DFT results

- WVZr in Imma, no. 74, uniaxially strained by +2.4% along [001]: PET-MAD-S 1.6 (machine-learned potential) volume per atom 17.8 A^3/atom
- InCu3AuAg in P-3m1, no. 164, P-3m1 chemical order, 100% hetero-pairs: PET-OMat-S (machine-learned potential) formation energy from the elements 0.00 eV atom⁻¹
- Hf2S (dihafnium sulfide) in P63/mmc, no. 194: DFT-LDA (remark: doubtful) density of states within about 0.2 eV of the Fermi energy 0.477 states/eV per atom
- Sr2ZrPbO6 in C2/m: optB88-vdW calculated smallest direct gap 2.257 eV
- NiRuCu3 in Imm2: DFT (PBEsol) volume per atom 11.6 A^3/atom
- HgAgKS2 in P1, no. 1: vdW-DF-C09 (remark: doubtful: it includes the strain energy of another functional's geometry) E − E(C2/m ordering) 5.163 meV atom⁻¹
- Hf2SSe3 in P3m1, no. 156: GW (G0W0@PBE) calculated energy gap 1.17 eV [expt.: Hf2SSe3 (alloy, P-3m1): band gap = 1.35 eV (300 K, optical absorption edge)]
- NiMn3S6 in R-3, no. 148: DFT (PBEsol) volume per atom 15.0 A^3/atom
- Ag3LiNaKP2 in R3m, no. 160: MS2 harmonic mean of the directional hole effective masses 0.232 m_e
- Fe8V3Mg in R3m, no. 160, cell parameters taken from MgTa3Fe8: DFT (PBEsol) (remark: doubtful) total magnetic moment per atom 0.77 μB/atom
- SrAu5Zn in I-4m2, at 5 GPa: r2SCAN meta-GGA volume per atom 18.9 A^3/atom
- C3BrN in P21/m, no. 11, under 3 GPa: HSE06+D3 calculated smallest direct gap 4.445 eV, harmonic mean of the directional hole effective masses 1.163 m_e
- Rh5Ta in Cmmm, no. 65: HSE06 hybrid DFT density of states within about 0.2 eV of the Fermi energy 0.491 states/eV per atom
- ZnSe (zinc selenide) in R3m, no. 160, +1.5% biaxial strain in (0001), no Poisson relaxation: Stillinger-Weber (force field) strain-induced change in total energy 4.729 meV atom⁻¹, average in-plane stress (σ_xx + σ_yy)/2 (tensile > 0) 2.236 GPa
- Cr5B3 in I4/mcm, no. 140, under 6 GPa: HSE06 hybrid DFT density of states within about 0.4 eV of the Fermi energy 0.509 states/eV per atom
- MnFeGe in Pmmn, at 2 GPa: rev-vdW-DF2+SOC total magnetic moment per atom 1.62 μB/atom
- HfZrGa2 in P21/c: PET-MAD-S 1.6 (machine-learned potential) volume per atom 18.8 A^3/atom
- InScK2O4 in P-6m2, no. 187, +2% biaxial strain in (0001), no Poisson relaxation: r2SCAN meta-GGA strain-induced change in total energy 9.186 meV atom⁻¹, average in-plane stress (σ_xx + σ_yy)/2 (tensile > 0) 5.293 GPa
- Lu2YFr3S6 in C2/m, no. 12: PET-MAD-S 1.6 (machine-learned potential) volume per atom 29.2 A^3/atom
- ScSiGeTaO8 in I-4m2, no. 119, +2.4% equibiaxial strain in (001): r2SCAN+rVV10 calculated smallest direct gap 4.373 eV
- CoPS (cobalt phosphosulfide) in P21/c, no. 14: mBEEF (remark: doubtful: it includes the strain energy of another functional's geometry) formation energy from the elements -0.60 eV atom⁻¹
- In2Sr2O2S3 in C2/m, no. 12: MACE-MPA-0 (machine-learned potential) Hill shear modulus 25.75 GPa, E_Hill 66.08 GPa, VRH Poisson's ratio 0.283, longitudinal acoustic velocity (polycrystalline average) 4.323 km/s, transverse wave speed c_T in a polycrystalline solid 2.377 km/s, elastic Debye temperature θ_D 283.3 K
- Zn2SbNi3O8 in R-3m, no. 166: PET-OMat-S (machine-learned potential) (remark: not the ground state; without LO-TO splitting) highest phonon wavenumber at q = 0 (without LO–TO splitting) 647 1/cm
- Ti3C2O in C2/m: HSE06 hybrid DFT calculated energy gap 0.00 eV